[PBEsol] K4BeAs2 in R-3m, No. 166: volume = 34 Å³ per atom; vs experimental value: volume 34.33 Å³/atom (diffraction)